{"compound": "defect chalcopyrite CdAl2Se4", "space_group": "I-4", "system": "Au substituting for Cd, 1 in 5", "method": "PBEsol", "substitutional energy [eV]": 2.0}
{"compound": "(11-20) C1 Ti1 W1 surface", "space_group": "P3m1", "system": "film thickness 7.5 Å", "method": "PET-OMAD-S (machine-learned potential)", "surface formation energy [J m⁻²]": 3.6}
{"compound": "VTeSe", "space_group": "P3m1", "system": "sheet, 3 layers", "method": "LDA", "remark": "doubtful", "WF [eV]": 5.3}
{"compound": "Ge1 N8 Si2 Zr3", "space_group": "Pm", "method": "LDA", "remark": "doubtful", "hole effective mass (harmonic mean over directions) [m0]": 1.601}
{"compound": "ZnSiO3 (zinc metasilicate)", "space_group": "C2/m", "system": "(100) surface, film thickness 17.8 Å", "method": "PBE", "conduction band minimum below the vacuum level [eV]": 4.9}
{"compound": "La2 S3 Sc1", "space_group": "Immm", "method": "SevenNet-l3i5 (machine-learned potential)", "speed of sound (shear waves, polycrystal) [km/s]": 2.572, "Debye temperature from elastic constants [K]": 303.2}
{"compound": "TiSiO4 (titanium orthosilicate)", "space_group": "Cmmm", "system": "(010) surface, film thickness 9.5 Å", "method": "LDA", "remark": "doubtful: it includes the strain energy of another functional's geometry", "surface formation energy [J m⁻²]": 1.5}
{"compound": "zinc-blende CuCl", "space_group": "F-43m", "method": "HSEsol", "remark": "doubtful: the cells may differ in a second way, such as a distortion that only some of them made, so their differences needn't come from the stated change", "calculated VBM–CBM gap [eV]": 2.2, "measured": "band gap = 3.4 eV"}
{"compound": "Ruddlesden–Popper Ba3Zr2O7", "system": "Cl(O) (site 2 of 3), dopant: Cl, 14.3%", "method": "PBEsol", "a [angstrom]": 4.201, "cell parameter along the c axis [angstrom]": 23.36, "⟨d⟩ from the doped site to its 2 NNs [angstrom]": 2.654, "per-atom volume change ΔV/V0 [%]": 8.947}
{"compound": "C5 Ge1", "space_group": "P3m1", "method": "r2SCAN", "calculated Eg (direct) [eV]": 2.899}
{"compound": "Co1 Ni3 Pd1 Pt3", "space_group": "P-4m2", "method": "PBEsol", "DOS within ~0.4 eV of EF [states/eV per atom]": 1.295, "degree of spin polarisation around EF [%]": -43.41, "maximum local spin moment [Bohr magnetons]": 1.921}
{"compound": "(010) As1 Ga2 N1 surface", "space_group": "Cm", "system": "film thickness 16.0 Å", "method": "PBE", "remark": "doubtful: it includes the strain energy of another functional's geometry", "surface formation energy [J m⁻²]": 0.5}
{"compound": "Hf1 O4 Ti1", "space_group": "Pmma", "system": "Ti(Hf)^{×}, 24-atom host supercell", "method": "PBEsol+U", "calculated largest energy gap near the Fermi level [eV]": 3.770, "calculated electronic gap between occupied and empty levels [eV]": 3.770, "measured": "Hf1 O4 Ti1 (orthorhombic, Pbcn): optical gap = 3.42 eV (nanostructure, nanocrystalline sputtered film, allowed indirect transition, optical transmission)"}
{"compound": "(11-20) Cl1 Ge1 P1 Sn1 surface", "space_group": "R3m", "system": "film thickness 5.9 Å", "method": "PBEsol", "surface formation energy [J m⁻²]": 0.4}
{"compound": "CuFeCl4", "space_group": "C2/m", "system": "sheet, 2 layers", "method": "rev-vdW-DF2", "DOS within ~0.2 eV of EF [states/eV per atom]": 0.609, "degree of spin polarisation around EF [%]": -94.85, "maximum local spin moment [Bohr magnetons]": 3.666}
{"compound": "LaOI (lanthanum oxide iodide)", "space_group": "P4/nmm", "method": "vdW-DF-cx", "mean atomic volume [Å³ per atom]": 26, "measured": "volume = 26.12 Å³/atom (diffraction)"}
{"compound": "CuI (copper monoiodide)", "space_group": "P3m1", "method": "PET-MAD-S 1.6+D3(BJ) (machine-learned potential)", "mean atomic volume [Å³ per atom]": 26, "measured": "CuI (F-43m): volume = 29.08 Å³/atom (diffraction)"}
{"compound": "Al1 As1 Ga2 P2", "space_group": "P3m1", "system": "Si(Al), on 1 of 4 sublattice sites", "method": "PBEsol+D3(BJ)", "calculated largest energy gap near the Fermi level [eV]": 1.152, "calculated electronic gap between occupied and empty levels [eV]": 0.000}
{"compound": "kyawthuite (bismuth antimonate)", "space_group": "C2/c", "system": "V(O)^{×} (3-fold site), 36-atom cell, μi = μi(pure element)", "method": "PBE+D3", "remark": "doubtful: it includes the strain energy of another functional's geometry", "energy of formation [eV]": 2.2}
{"compound": "(10-10) 2H-zinc monosulfide surface", "system": "film thickness 13.3 Å", "method": "PBEsol+D3(BJ)", "conduction band minimum below the vacuum level [eV]": 3.9, "measured": "ZnS (zincblende, F-43m): electron affinity = 3.9 eV"}
{"compound": "(001) rock-salt indium mononitride surface", "space_group": "Fm-3m", "system": "film thickness 11.6 Å", "method": "PBE", "DOS within ~0.2 eV of EF [states/eV per atom]": 0.063}
{"compound": "(11-20) N2 Nb1 V1 surface", "space_group": "P3m1", "system": "film thickness 6.1 Å", "method": "WC", "remark": "doubtful: it includes the strain energy of another functional's geometry", "surface formation energy [J m⁻²]": 1.8}
{"compound": "Ba2Si (dibarium silicide)", "space_group": "Fm-3m", "system": "(111) surface, film thickness 13.9 Å", "method": "r2SCAN", "conduction band minimum below the vacuum level [eV]": 1.6}
{"compound": "GaS", "space_group": "R-3m", "method": "PBEsol+D3(BJ)", "calculated Eg (direct) [eV]": 1.301, "measured": "GaS (3-layer polytype, R-3m): band gap = 2.55 eV (film, room-temperature photoluminescence)"}